First-principles data

In experiments on ScN (Fm-3m), the volume is 11.39 Å³/atom (diffraction).
Task: estimate the PBE result for h-scandium mononitride.
Answer: atomic volume 13.5 Å^3/atom

Q: What does r2SCAN+rVV10 give for In5BN6 (R3, No. 146)?
A: The electron effective mass is 0.06 m_0.

Q: What does PW91 give for In2AlN3 (Immm, No. 71)?
A: The calculated E_g is 0.69 eV.

Q: What does PET-OMat-S (machine-learned potential) give for HfMo2CN2 (P3m1)?
A: The atomic volume is 10.8 Å^3/atom.

Task: estimate the HSE06 result for Hg3S2Te (C2, No. 5) ((100) in-plane biaxial strain of +2.4%).
Answer: calculated E_g 1.22 eV

Task: estimate the LDA result for smithsonite (zinc carbonate).
Answer: hole effective mass m_h* harmonically averaged over directions 1.585 m_0

Task: estimate the PBE+U result for NaNiVF6 (P4_2nm, No. 102).
Answer: highest spin magnetic moment among all atomic sites 1.880 μ_B

Task: estimate the LDA (VWN) result for sodium iodide (Cmmm, No. 65) (remark: doubtful: it includes the strain energy of another functional's geometry).
Answer: total energy with respect to the NaCl-type structure 133.1 meV atom⁻¹

Task: estimate the PW91 result for GeSi2O6 (C222) (remark: doubtful: it includes the strain energy of another functional's geometry).
Answer: formation energy per atom -2.37 eV per atom

Q: What does PBE give for Cd2MgSeTe2 (P3m1, No. 156) (+2% biaxial strain parallel to (0001), zero out-of-plane strain)?
A: The energy difference ΔE with respect to the unstrained lattice is 6.304 meV atom⁻¹ and the average in-plane normal stress (+ tensile, − compressive) is 1.587 GPa.

Q: What does PET-OMAD-S (machine-learned potential) give for LuCu2Li (Fm-3m, No. 225) (in the LuCu2In lattice) (remark: without LO-TO splitting)?
A: The maximum zone-center phonon frequency (no LO-TO splitting) is 312 cm-1.

Task: estimate the PBE result for a two-dimensional (2D) nanosheet of KBiCl4.
Answer: calculated E_g (direct) 2.923 eV

Q: What does PET-OMat-S (machine-learned potential) give for TiSn3O8 (C2/m, No. 12)?
A: The atomic volume is 12.1 Å^3/atom.

Q: What does PBE give for SrCoNi4As3 (Cmcm, No. 63)?
A: The cell length a is 3.730 Å, the cell length b is 12.18 Å and the lattice parameter c is 12.01 Å.

In experiments on HfC (rock salt, Fm-3m), the density is 12.67 g/cm³ (theoretical density).
Q: What does PBE give for HfC (P63mc)?
A: The density ρ is 9.931 g cm⁻³, the mean nearest-neighbor separation is 2.173 Å, the cell length a is 3.599 Å, the lattice parameter c is 22.72 Å and the average nearest-neighbor distance at the 4-coordinate Hf site is 2.180 Å.

Q: What does SCAN give for BiAlS3 (R3c) (at 0.5 GPa)?
A: The calculated E_g (direct) is 2.058 eV.